Simulation summary

Pt5Al3 in Cmmm, no. 65 by r²SCAN => heat of formation -0.95 eV atom⁻¹; vs measured: Pt5Al3 (Pbam): formation enthalpy = -0.9121 eV/atom (quoted from the de Boer and Pretorius compilations)